- rhombohedral CuBiO3 (R-3c), P = 6 GPa: DFT (PBEsol) mean atomic volume 12.4 Å^3/atom
- orthorhombic BaI2 (Pnma), (001)-plane biaxial strain: +3%: MACE-MPA-0 (machine-learned potential) mean atomic volume 45.9 Å^3/atom; vs observed: unstrained BaI2 (Pnma): volume 42.18 Å³/atom (diffraction)
- LiNbO2 (P63/mmc): DFT (PBEsol) mean atomic volume 9.4 Å^3/atom; vs observed: volume 9.66 Å³/atom (diffraction)
- Na3Sb (Pmm2), at 1 GPa: r2SCAN meta-GGA mean atomic volume 26.9 Å^3/atom; vs observed: Na3Sb (P63/mmc) at ambient pressure: volume 29.48 Å³/atom (diffraction)